Simulation summary

| crystal | symmetry | method | remark | B0 [GPa] | experimental value |
|---|---|---|---|---|---|
| Li2ScGaSe4 | I-4 | GGA-PBEsol | - | 35 | - |
| Nb₂WVC₄ | No. 8 | GGA-PBEsol | - | 312 | - |
| Ba₂La₂InGa₃Al₄ | No. 107 | r²SCAN | - | 31 | - |
| Cd6ZnTe7 | R3m | Stillinger-Weber (force field) | - | 44 | - |
| Hf₂ZrSe₃Te₃ | No. 157 | rVV10 | - | 31 | - |
| CoIn₂Cu | No. 123 | SevenNet-0 (machine-learned potential) | not the ground state | 112 | - |
| In₂AlGaB₂As₆ | No. 1 | GGA-PBEsol | - | 78 | - |
| SrMgZrPt2 | I-4m2 | MACE-MPA-0 (machine-learned potential) | - | 68 | - |
| AuCuZn | No. 156 | GGA-PBEsol | - | 150 | - |
| MgSnTe₂ | No. 156 | SevenNet-l3i5 (machine-learned potential) | - | 30 | - |
| In₃Al₂AsN₂P₂ | No. 8 | PET-OMAD-S (machine-learned potential) | - | 91 | - |
| TaVCN | Imm2 | MACE-MPA-0 (machine-learned potential) | - | 308 | - |
| ScTiInAl | No. 139 | GGA-PBEsol | - | 91 | - |
| RbNaCdO₂ | No. 12 | MACE-MPA-0 (machine-learned potential) | - | 35 | - |
| In5GaAl2O12 | P1 | GGA-PBEsol | - | 173 | - |
| BaPtF₆ (barium hexafluoroplatinate(IV)) | No. 166 | optPBE-vdW | - | 55 | - |
| Ta₂Cu | No. 140 | GGA-PBEsol | - | 216 | - |
| CaPtBN | No. 129 | GGA-PBEsol | - | 152 | - |
| LiBa₂AgBi₂ | No. 187 | PET-OMAD-S+D3(BJ) (machine-learned potential) | - | 38 | - |
| TaNb₂Au₃ | No. 123 | GGA-PBEsol | - | 207 | - |
| GeNb₃C₃Sn | No. 38 | r²SCAN | - | 131 | - |
| WB₂ (tungsten diboride) | No. 166 | r²SCAN | - | 322 | WB2 (P63/mmc): bulk modulus = 349 GPa (powder, ultrasonic) |
| La₂Zr₂O₅Te₂ | No. 139 | GGA-PBEsol | - | 79 | - |
| VPtS3Te | P3m1 | rVV10 | - | 42 | - |
| NiCdGa | No. 38 | GGA-PBEsol | - | 103 | - |
| Sr₄SbBiO | No. 107 | MACE-MPA-0+D3(BJ) (machine-learned potential) | - | 43 | - |
| ZnSiSb2 | I-42d | SevenNet-0+D3(BJ) (machine-learned potential) | - | 59 | - |
| Fe₄Pd₆ZnAg | No. 139 | SevenNet-0 (machine-learned potential) | - | 165 | - |
| Zr₂GeC | No. 160 | HISS | - | 157 | - |
| LiCaZn4Ga2Al2 | C222 | MACE-MPA-0 (machine-learned potential) | - | 54 | - |
| BeCuGaSe₃ | No. 8 | PET-OMAD-S (machine-learned potential) | - | 69 | - |
| BaMg3Se4 | P63/mmc | MACE-MPA-0 (machine-learned potential) | - | 53 | - |